Computed values

| Compound | Symmetry | System | experimental value | Functional | Remark | Result |
|---|---|---|---|---|---|---|
| PdPt5Ge3 | Amm2 | (010) surface, 5.9 Å film | - | DFT (PBEsol) | - | mean distance to the nearest neighbour 2.512 Å; distance between the film's outermost nuclei 4.176 Å; shortest distance between two atoms 2.506 Å |
| Cd2Cl3Br | P3m1 | Se substituting for Br, 1 in 4 | - | r2SCAN+D3(BJ) | doubtful | net spin moment of the cell 1 μB; largest spin moment on one atom 0.472 μB |
| α-Si3N4 | P31c | C substituting for N (site 2 of 4), 1 in 16 | - | DFT (PBE) | doubtful | net spin moment of the cell 0.500 μB; largest spin moment on one atom 0.117 μB |
| Na3BN2 | P21/c | neutral Na vacancy (VNa) (4-fold site), 24-site supercell | - | WC | - | net spin moment of the cell 1 μB; largest spin moment on one atom 0.163 μB |
| Zn3S2Se | Cc | (010) surface, 17.2 Å thick layer | - | PBE+D3 | doubtful: it includes the strain energy of another functional's geometry | surface energy 0.7 J/m² |
| Cd6SeS5 | Cm | - | - | PET-OMAD-S+D3(BJ) (machine-learned potential) | - | energy of formation -0.6 eV per atom |
| IrRhPt2O8 | Pmmm | - | - | DFT (PBE) | - | mean distance from Ir to its 6 nearest neighbours 1.996 Å |
| NaFeAs | P4/nmm | (100) surface, 9.7 Å thick layer | - | DFT (r2SCAN) | doubtful | calculated band gap 0.0 eV |
| AgCuS | Cmcm | (010) surface, 13.4 Å thick layer | bulk AgCuS (room-temperature orthorhombic (beta), Cmc21): band gap = 0.9 eV (optical diffuse reflectance) | vdW-DF-cx | - | calculated band gap 0.5 eV |
| Tl2VCS | P-6m2 | - | - | DFT (r2SCAN) | - | density of states within about 0.2 eV of the Fermi level 0.108 states/eV per atom; spin polarisation near the Fermi level 25.00 %; largest spin moment on one atom 1.130 μB |
| Ge3Si2C | P3m1 | substitutional Mg on the Si site (MgSi) (next to 4 Ge), 1-in-8 replacement | - | DFT (PBEsol) | - | density of states within about 0.4 eV of the Fermi level 0.207 states/eV per atom |
| GeSiN2O | Cc | (010) surface, 8.4 Å film | - | DFT-LDA | - | mean distance to the nearest neighbour 1.682 Å; distance between the film's outermost nuclei 7.080 Å; shortest distance between two atoms 1.614 Å |
| MoCrC2 | P-3m1 | (10-10) surface, 9.7 Å thick layer | - | DFT (PBEsol) | doubtful | mean distance to the nearest neighbour 2.025 Å; distance between the film's outermost nuclei 8.343 Å; shortest distance between two atoms 1.939 Å |
| RbSn2AsBr2 | P-6m2 | neutral Sn interstitial (Sn_i), 24-atom supercell, referenced to the pure elements | - | DFT (PBEsol) | doubtful | defect formation energy 0.7 eV |
| ordered PtGe0.5Si0.5 | P21/m | (010) surface, 7.3 Å thick layer | - | DFT (PBEsol) | - | density of states within about 0.2 eV of the Fermi level 0.376 states/eV per atom |
| WTaSe4 | P-6m2 | neutral Se-on-Ta antisite, 24-atom cell | - | rev-vdW-DF2 | - | mean outward shift of the defect site's first shell of neighbours 0.121 Å; largest shift of a host atom 0.153 Å |